{"compound": "L10 TiIr", "method": "r2SCAN", "volume per atom [Å3/atom]": 14.9, "measured": "volume = 14.74 Å³/atom (diffraction)"}
{"compound": "TiNiP", "space_group": "Pnma, #62", "method": "r2SCAN", "ΔEf [eV/atom]": -1.13}
{"compound": "LaRuGe3", "space_group": "I4mm, #107", "system": "(100)-oriented surface", "method": "r²SCAN+rVV10", "γ_surf [J/m^2]": 1.38}
{"compound": "K3Bi4Te8", "space_group": "R-3m, #166", "method": "r2SCAN", "volume per atom [Å3/atom]": 39.0}